First-principles data

When L12-ordered Au3Cu is calculated with PBEsol+D3(BJ), the mean Fermi velocity is 9.049 10⁵ m/s.
We ran mBJ on SiGeO4 (P21/c) ((001) biaxial strain, ε∥ = +2.25%, ε⊥ = 0) and found that its hole mass (harmonic mean over directions) is 1.614 m_e.
We ran DFT-PBEsol on SnSi4C3Ge2 (R3m) (at 3 GPa) and found that its lattice constant a is 3.424 Å, its lattice constant c is 43.83 Å, its density is 4.615 g/cm³, its mean distance to the nearest neighbour is 1.997 Å, its shortest distance from Sn to its first shell of neighbours is 2.128 Å and its longest distance from Sn to its first shell of neighbours is 2.128 Å.
When SnSiGeAs4 (P2) (biaxially strained by -0.5% in the (001) plane) is calculated with SevenNet-l3i5+D3(BJ) (machine-learned potential), the energy relative to the unstrained cell is 0.268 meV/atom and the mean in-plane stress, positive in tension is -0.357 GPa.
We ran DFT-PBEsol on a 2D slab of TaMoS2Se2 and found that its work function is 5.1 eV.
We ran DFT-r2SCAN on hafnium titanium molybdenum carbide (Hf2TiMoC4) (C2/m) (-1.5% axial strain in the [010] direction) and found that its density of states within about 0.2 eV of the Fermi level is 0.333 states/eV per atom, its energy relative to the unstrained cell is 3.985 meV/atom and its uniaxial stress, positive in tension is -7.486 GPa.
When gallium aluminum phosphide (GaAlP2) (Pmn21) (biaxially strained by +1.5% in the (001) plane) is calculated with DFT-PBEsol, the longest distance from Al to its first shell of neighbours is 2.380 Å and the strain normal to the (001) plane is -1.474 %.
Experiment gives Bi0.5Na0.5TiO3 (alloy, R3c) a static permittivity of 302.6 (ceramic, at 1 kHz). When NaBiTi2O6 (sodium bismuth titanate) (R3) is calculated with DFT-PBEsol, the static permittivity is 74.
We ran PBEsol+U on Mn2BiCl (P3m1) (at 3 GPa) and found that its net moment is 0.0 μB per atom.
When MnP-type nickel germanide (-1% axial strain in the [010] direction) is calculated with DFT-PBE, the longest distance from Ni to its first shell of neighbours is 2.819 Å and the mean transverse strain is 0.409 %.
We ran PET-OMat-S (machine-learned potential) on ZnGeSi2N4 (I-4) (remark: without LO-TO splitting) and found that its top optical phonon is 860 cm⁻¹.
In experiments on unstrained SiO2 (P6222), the volume is 13.23 Å³/atom (diffraction). We ran DFT-PBE on SiO2 (silica) (P6222) (biaxially strained by +1% in the (10-10) plane) and found that its volume is 14 Å³ per atom.